Calculated properties

orthorhombic TiFePtNi [Pmmm, #47] by PBE -> atomic volume 13.2 Å3/atom
monoclinic ordered Cd0.5Zn0.5WO4 [P2, #3], under uniaxial strain of +2.4% in the [100] direction by PBEsol -> atomic volume 11.9 Å3/atom
Co3PtSi4 [R3] by MACE-MPA-0 (machine-learned potential) -> atomic volume 11.7 Å3/atom
trigonal MgZnPI [P3m1, #156] by AM05 -> atomic volume 28.1 Å3/atom
NbW3C2N2 [Pmm2], -1% biaxial strain in the (001) plane by r2SCAN -> atomic volume 10.4 Å3/atom
trigonal ordered WS1.25Se0.75 [P3m1, #156], under biaxial strain of -1% in the (0001) plane by PBE+D3(BJ) -> atomic volume 17.9 Å3/atom
ZnCl2 [P42/nmc] by revPBE+D3(BJ) -> atomic volume 23.5 Å3/atom; vs measured: ZnCl2 (P21/c): volume = 25.10 Å³/atom (diffraction)
orthorhombic NaO (sodium peroxide) [Immm, #71] by PET-MAD-S 1.6+D3(BJ) (machine-learned potential) -> atomic volume 12.5 Å3/atom; vs measured: NaO (P-62m): volume = 12.40 Å³/atom (diffraction)
rhombohedral CoNi3Si4 [R3, #146], under biaxial strain of +1% in the (0001) plane by MACE-MPA-0 (machine-learned potential) -> atomic volume 11.2 Å3/atom
orthorhombic GeSi2O6 [C222, #21], under biaxial strain of +2% in the (100) plane by rigid-ion Morse (force field) -> atomic volume 15.2 Å3/atom
rhombohedral InF3 (indium fluoride) [R-3c, #167] by optB88-vdW -> atomic volume 13.9 Å3/atom; vs measured: volume = 15.19 Å³/atom (diffraction)
rhombohedral MgO (magnesium oxide) [R-3m, #166], under biaxial strain of +1.5% in the (0001) plane by PET-MAD-S 1.6 (machine-learned potential) -> atomic volume 9.6 Å3/atom; vs measured: unstrained MgO (Fm-3m): volume = 9.28 Å³/atom (77 K, diffraction)
orthorhombic ordered Si1.5Ge0.5C [Cmc2_1, #36], pressurized to 8 GPa by GFN1-xTB (tight binding) -> atomic volume 13.4 Å3/atom
C54-titanium disilicide, pressurized to 3 GPa by PBEsol -> atomic volume 13.5 Å3/atom; vs measured: TiSi2 (Fddd) at ambient pressure: volume = 14.14 Å³/atom (diffraction)
tetragonal ordered Mg0.8Zn0.2O [I4/m, #87] by PBEsol+U -> atomic volume 9.4 Å3/atom
NbWMo2S8 [Pmm2], +2.4% uniaxial strain along [100] by rev-vdW-DF2 -> atomic volume 18.4 Å3/atom
orthorhombic ordered InP0.5As0.5 [Pmn2_1, #31] by GFN1-xTB (tight binding) -> atomic volume 27.3 Å3/atom
tetragonal ordered AlP0.4As0.6 [I-4m2, #119], under uniaxial strain of -1% in the [100] direction by MACE-MPA-0 (machine-learned potential) -> atomic volume 22.1 Å3/atom
orthorhombic Co3TiSi8 [Cmmm, #65], pressurized to 4 GPa by PBE -> atomic volume 13.6 Å3/atom
TaW3 [Pm-3n], -1% biaxial strain in the (110) plane by EAM (force field) -> atomic volume 16.5 Å3/atom
orthorhombic SrCr2Ga2 [F222, #22] by PBE -> atomic volume 22.6 Å3/atom
tetragonal KLaHf2O6 [P4/mmm, #123] by PBE+rVV10L -> atomic volume 13.9 Å3/atom
orthorhombic TaSb2BiO10 [Amm2, #38] by PET-OMat-S (machine-learned potential) -> atomic volume 17.8 Å3/atom
cubic ordered Sn0.25Si0.75C [P-43m, #215], under uniaxial strain of +1.6% in the [111] direction by LDA -> atomic volume 11.5 Å3/atom